Computed values

With MACE-MPA-0+D3(BJ) (machine-learned potential), we obtain for BaS<sub>2</sub> in I4/mmm (remark: doubtful: it relaxed to a cell whose proportions differ from the given one's by over 8%) a softest optical mode frequency at q = 0 (negative if unstable) of -50.89 cm⁻¹.
With MACE-MPA-0 (machine-learned potential), we obtain for InGaO<sub>3</sub> in R3c (uniaxial strain ∥ [0001]: +4.5%) a V/N of 11.7 Å3/atom. Measurements on unstrained InGaO3 (P63/mmc) find a volume of 11.42 Å³/atom (diffraction).
With HSE06 hybrid DFT, we obtain for NaSb in P6<sub>3</sub>/mmc (initially NiAs-type) a calculated E<sub>g</sub> of 0.00 eV. In the lab, NaSb (P21/c) shows a band gap of 0.82 eV.
With r2SCAN meta-GGA, we obtain for LaYLu<sub>2</sub>O<sub>6</sub> in P4/mmm a formation enthalpy of -3.24 eV per atom.
Calculations on VSeO<sub>4</sub> in P2<sub>1</sub>/c (antiferromagnetic order between adjacent (010) planes) with DFT (PBEsol) yield a net magnetic moment μ of 0.00 Bohr magnetons per atom.
Calculations on Ge<sub>2</sub>SbGaTe<sub>5</sub> in P3m1 (ordering with P3m1 symmetry, 10% of pairs unlike) with PET-OMat-S (machine-learned potential) (remark: doubtful: it includes the strain energy of another functional's geometry) yield a formation enthalpy of -0.10 eV per atom.
With PET-OMAD-S (machine-learned potential), we obtain for palmierite-type Ba<sub>3</sub>Nb<sub>2</sub>O<sub>8</sub> ([0001], [1-100] shear strain component = +3.6%) a strain energy E<sub>s</sub> of 1.355 meV per atom and a shearing stress of 0.686 GPa.
With r2SCAN meta-GGA, we obtain for VAl in P-6m2 (under biaxial strain of +3% in the (0001) plane) a mean density of states in a window of roughly ±0.2 eV centred on E<sub>F</sub> of 0.601 states/eV per atom and a mean magnitude of the group velocity on the Fermi surface of 3.907 10⁵ m/s.
With MACE-MPA-0 (machine-learned potential), we obtain for Mg<sub>4</sub>SnSiO<sub>8</sub> in C2/m a formation enthalpy of -2.59 eV per atom.
Calculations on TaCr<sub>2</sub>CN<sub>2</sub> in Amm2 with DFT (PBEsol) yield a net magnetic moment μ of 0.10 Bohr magnetons per atom.
With HSE06@PBE, we obtain for M'-YTaO4 in P2/c (-2.25% biaxial strain in the (001) plane) a calculated smallest direct gap of 6.386 eV. As measured, unstrained YTaO4 (C2/c) has a band gap of 5.0 eV (transmittance).
With TPSS, we obtain for Nb<sub>2</sub>RuNiSi<sub>2</sub> in R-3m (remark: doubtful: it includes the strain energy of another functional's geometry) a formation enthalpy of -0.06 eV per atom.
With HSE06@PBE, we obtain for InPO<sub>3</sub> in R3m (uniaxial strain ∥ [11-20]: +0.75%) a calculated smallest direct gap of 2.117 eV.
With PET-OMat-S (machine-learned potential), we obtain for CuInAsCl in I2<sub>1</sub>2<sub>1</sub>2<sub>1</sub> a formation enthalpy of -0.32 eV per atom.
With PBEsol+D3(BJ), we obtain for SnSSe in C2/m a hole eff. mass (directional harmonic avg.) of 0.730 m_0.
Calculations on a free-standing 2D crystal of Bi<sub>2</sub>Te<sub>3</sub> with HSE06 hybrid DFT yield a calculated smallest direct gap of 1.651 eV.